Computed values

Q: What does DFT-PBE give for Al2PAs [Cm]?
A: The crystal density is 2.996 g cm⁻³, the average nearest-neighbor distance is 2.409 Å, the a-axis length is 13.17 Å, the cell length b is 3.972 Å, the length of lattice vector c is 6.880 Å and the angle β between the conventional lattice vectors a and c is 100.0 °.

Q: What does DFT-PBE give for HgCd₇S₆Se₂ [No. 8]?
A: The crystal density is 5.136 g cm⁻³, the average nearest-neighbor distance is 2.582 Å, the a-axis length is 28.64 Å, the cell length b is 4.248 Å, the length of lattice vector c is 7.356 Å and the angle β between the conventional lattice vectors a and c is 104.9 °.

Task: estimate the DFT-PBE result for Sr₃CaPtO₆ [No. 167].
Answer: crystal density 6.089 g cm⁻³, average nearest-neighbor distance 2.232 Å, a-axis length 9.831 Å, length of lattice vector c 11.61 Å and ⟨d⟩ from the Ca site to its 6 NNs 2.358 Å

Task: estimate the DFT-PBE result for cubic PbHfO₃ [No. 221].
Answer: crystal density 10.06 g cm⁻³, average nearest-neighbor distance 2.248 Å, a-axis length 4.152 Å and ⟨d⟩ from the Pb site to its 12 NNs 2.936 Å

Task: estimate the DFT-PBE result for C15 ZrW₂ (under biaxial strain of -1.2% in the (001) plane).
Answer: crystal density 13.75 g cm⁻³, average nearest-neighbor distance 2.830 Å, shortest W nearest-neighbour distance 2.674 Å, longest W–X distance (X = first-shell neighbor) 2.708 Å and relative change in the (001) interplanar spacing 1.256 %
Measurements on unstrained ZrW2 (Cu2Mg type, Fd-3m) find a density of 14.31 g/cm³.

Q: What does DFT-PBE give for TaBiAs2O10 [Pm]?
A: The crystal density is 6.146 g cm⁻³, the average nearest-neighbor distance is 1.817 Å, the a-axis length is 3.829 Å, the cell length b is 3.798 Å, the length of lattice vector c is 13.02 Å and the angle β between the conventional lattice vectors a and c is 93.49 °.

Q: What does DFT-PBEsol give for WNbCN [No. 25]?
A: The crystal density is 11.95 g cm⁻³, the average nearest-neighbor distance is 2.186 Å, the a-axis length is 2.918 Å, the cell length b is 5.685 Å, the length of lattice vector c is 5.071 Å and the ⟨d⟩ from the W site to its 6 NNs is 2.187 Å.

Task: estimate the DFT-PBEsol result for BaAl₂TiO₆ [No. 123].
Answer: crystal density 5.454 g cm⁻³, average nearest-neighbor distance 1.978 Å, a-axis length 3.720 Å, length of lattice vector c 7.375 Å and ⟨d⟩ from the Ti site to its 12 NNs 2.489 Å

Q: What does DFT-PBEsol give for AsTaO₄ [No. 65]?
A: The crystal density is 7.376 g cm⁻³, the average nearest-neighbor distance is 2.001 Å, the a-axis length is 6.727 Å, the cell length b is 6.898 Å, the length of lattice vector c is 3.104 Å and the ⟨d⟩ from the As site to its 6 NNs is 2.115 Å.

Q: What does DFT-PBE give for RuVNi₂Si₈ [No. 123]?
A: The crystal density is 4.798 g cm⁻³, the average nearest-neighbor distance is 2.376 Å, the a-axis length is 5.137 Å, the length of lattice vector c is 6.481 Å and the ⟨d⟩ from the V site to its 8 NNs is 2.517 Å.

Task: estimate the DFT-PBEsol result for CdMg₂Bi₂ [No. 164].
Answer: crystal density 6.822 g cm⁻³, average nearest-neighbor distance 2.982 Å, a-axis length 4.681 Å, length of lattice vector c 7.428 Å and ⟨d⟩ from the Cd site to its 6 NNs 3.156 Å

Q: What does DFT-PBE give for Ti₃Nb [No. 38]?
A: The crystal density is 5.590 g cm⁻³, the average nearest-neighbor distance is 2.828 Å, the a-axis length is 9.439 Å, the cell length b is 2.984 Å, the length of lattice vector c is 4.988 Å and the min. NN distance for Nb is 2.815 Å.

Task: estimate the r2SCAN+D3(BJ) result for CuGaI4 [P2/m].
Answer: crystal density 5.719 g cm⁻³, average nearest-neighbor distance 2.795 Å, a-axis length 6.713 Å, cell length b 4.008 Å, length of lattice vector c 6.917 Å and angle β between the conventional lattice vectors a and c 90.51 °

Task: estimate the PBE+D3(BJ) result for B₄N₃As [No. 25].
Answer: crystal density 3.062 g cm⁻³, average nearest-neighbor distance 1.530 Å, a-axis length 2.709 Å, cell length b 6.628 Å, length of lattice vector c 4.839 Å and ⟨d⟩ from the As site to its 3 NNs 1.778 Å

Q: What does DFT-PBEsol give for AlSb [No. 63]?
A: The crystal density is 5.499 g cm⁻³, the average nearest-neighbor distance is 2.813 Å, the a-axis length is 5.625 Å, the cell length b is 5.895 Å, the length of lattice vector c is 16.26 Å and the min. NN distance for Al is 2.813 Å.
Experiment gives AlSb (F-43m) a density of 4.26 g/cm³ (300 K).

Q: What does DFT-PBE give for Mn [I4/mmm]?
A: The crystal density is 7.942 g cm⁻³, the average nearest-neighbor distance is 2.511 Å, the a-axis length is 2.580 Å, the length of lattice vector c is 3.452 Å and the ⟨d⟩ from the Mn site to its 12 NNs is 2.534 Å.
Measurements on Mn (body-centered tetragonal, I4/mmm) find a = 3.023, c = 2.92 Å (film, pseudomorphic on V(001), up to 15 A thick). Measurements on Mn (cubic (complex), I-43m) find a density of 7.44 g/cm³ (295 K).

Q: What does DFT-PBEsol give for C15 ScAl2 [Fd-3m]?
A: The crystal density is 3.082 g cm⁻³, the average nearest-neighbor distance is 2.814 Å, the a-axis length is 7.527 Å and the ⟨d⟩ from the Sc site to its 16 NNs is 3.155 Å.
In experiments on it, the density is 3.017 g/cm³ (X-ray density) and a = 7.58 Å (powder XRD).

Task: estimate the DFT (LDA) result for Mg6S2SeTe3 [Cm].
Answer: crystal density 3.404 g cm⁻³, average nearest-neighbor distance 2.535 Å, a-axis length 15.74 Å, cell length b 4.290 Å, length of lattice vector c 10.04 Å and angle β between the conventional lattice vectors a and c 104.8 °

Task: estimate the DFT (r2SCAN) result for HfNb₂TaC₄ [No. 160].
Answer: crystal density 10.72 g cm⁻³, average nearest-neighbor distance 2.245 Å, a-axis length 3.191 Å, length of lattice vector c 31.25 Å and ⟨d⟩ from the Ta site to its 6 NNs 2.237 Å

Task: estimate the DFT-PBE result for NbWSi [No. 189].
Answer: crystal density 10.84 g cm⁻³, average nearest-neighbor distance 2.574 Å, a-axis length 6.957 Å, length of lattice vector c 3.343 Å and ⟨d⟩ from the W site to its 4 NNs 2.537 Å

Q: What does DFT-PBEsol give for HfNb₃C₄ [No. 59]?
A: The crystal density is 9.318 g cm⁻³, the average nearest-neighbor distance is 2.225 Å, the a-axis length is 3.139 Å, the cell length b is 5.269 Å, the length of lattice vector c is 10.89 Å and the ⟨d⟩ from the C site to its 12 NNs is 2.595 Å.

Q: What does DFT (LDA) give for RbLi₂PbSe₄ [No. 107]?
A: The crystal density is 5.639 g cm⁻³, the average nearest-neighbor distance is 2.741 Å, the a-axis length is 3.991 Å, the length of lattice vector c is 23.01 Å and the ⟨d⟩ from the Pb site to its 12 NNs is 3.273 Å.

Q: What does DFT-PBEsol give for SiGe₅Sb₈ [No. 6]?
A: The crystal density is 5.474 g cm⁻³, the average nearest-neighbor distance is 2.655 Å, the a-axis length is 10.66 Å, the cell length b is 4.030 Å, the length of lattice vector c is 10.97 Å and the angle β between the conventional lattice vectors a and c is 118.6 °.

Q: What does DFT-PBEsol give for MgZnO₂ [No. 8]?
A: The crystal density is 4.274 g cm⁻³ and the average nearest-neighbor distance is 1.966 Å.

Q: What does DFT-PBEsol give for TiFe₂ [No. 12] (remark: not the ground state)?
A: The crystal density is 7.360 g cm⁻³, the average nearest-neighbor distance is 2.471 Å, the a-axis length is 9.001 Å, the cell length b is 2.946 Å, the length of lattice vector c is 2.860 Å and the angle β between the conventional lattice vectors a and c is 108.3 °.

Task: estimate the DFT (r2SCAN) result for hcp Ru [P63/mmc].
Answer: crystal density 12.39 g cm⁻³, average nearest-neighbor distance 2.646 Å, a-axis length 2.706 Å, length of lattice vector c 4.271 Å and ⟨d⟩ from the Ru site to its 12 NNs 2.676 Å
As measured, it has a density of 12.3 g/cm³ (hexagonal, 298 K) and a = 2.7, c = 4.28 Å (hcp).

Q: What does DFT-PBEsol give for CsSrF₃ [No. 167]?
A: The crystal density is 4.397 g cm⁻³, the a-axis length is 6.699 Å and the ⟨d⟩ from the Sr site to its 6 NNs is 2.383 Å.

Q: What does DFT-PBEsol give for Rb2AgPO4 [P21/m]?
A: The crystal density is 4.749 g cm⁻³, the average nearest-neighbor distance is 1.966 Å, the a-axis length is 5.753 Å, the cell length b is 5.801 Å, the length of lattice vector c is 7.838 Å and the angle β between the conventional lattice vectors a and c is 92.10 °.

Q: What does DFT (r2SCAN) give for orthorhombic CsSnBr₃?
A: The crystal density is 4.364 g cm⁻³, the average nearest-neighbor distance is 3.022 Å, the a-axis length is 9.661 Å, the cell length b is 4.508 Å, the length of lattice vector c is 17.17 Å and the ⟨d⟩ from the Sn site to its 6 NNs is 3.068 Å.

Q: What does rev-vdW-DF2 give for InGaO₂ [No. 194]?
A: The crystal density is 6.945 g cm⁻³, the average nearest-neighbor distance is 2.080 Å, the a-axis length is 3.013 Å, the length of lattice vector c is 13.17 Å and the min. NN distance for Ga is 2.016 Å.

Q: What does DFT-PBE give for TiAl₃O₆ [No. 146]?
A: The crystal density is 4.013 g cm⁻³, the average nearest-neighbor distance is 1.893 Å, the a-axis length is 4.913 Å, the length of lattice vector c is 13.35 Å and the ⟨d⟩ from the Ti site to its 6 NNs is 2.063 Å.

Q: What does DFT (r2SCAN) give for Ag₃As [No. 25]?
A: The crystal density is 9.259 g cm⁻³, the average nearest-neighbor distance is 2.873 Å, the a-axis length is 2.971 Å, the cell length b is 4.715 Å, the length of lattice vector c is 5.102 Å and the ⟨d⟩ from the As site to its 12 NNs is 2.937 Å.